monoclinic BaBiO3 (C2/m, monoclinic), 12 GPa / hybrid DFT (HSE06) / cell parameter a 10.31 Å / lattice parameter b 5.944 Å / lattice parameter c 6.059 Å / density 8.663 g/cm³ / mean nearest-neighbor separation 2.186 Å / d_min(Bi–first shell) 2.063 Å; vs measured: BaBiO3 (monoclinic distorted perovskite, C2/m): a = 6.182, b = 6.136, c = 8.663 Å (ceramic, 300 K, X-ray powder diffraction, on the paper's own axes); BaBiO3 (orthorhombic) at ambient pressure: density 7.88 g/cm³
BrI (Cmcm, orthorhombic), -1% biaxial strain parallel to (001) / HSE06+D3 / cell parameter a 7.394 Å / lattice parameter b 5.245 Å / lattice parameter c 8.557 Å / density 4.140 g/cm³ / mean nearest-neighbor separation 2.713 Å / d_min(Br–first shell) 2.713 Å; vs measured: unstrained BrI (Cmc21): density 4.42 g/cm³ (298 K)
Ni2CuSn (F-43m, cubic) / DFT (r2SCAN) / cell parameter a 5.933 Å / density 9.531 g/cm³ / mean nearest-neighbor separation 2.569 Å
TiZrN2 (C2/m, monoclinic) / DFT (r2SCAN) / cell parameter a 13.70 Å / lattice parameter b 3.126 Å / lattice parameter c 6.250 Å / density 6.393 g/cm³ / mean nearest-neighbor separation 2.170 Å / interaxial angle β in the conventional cell 103.3 degrees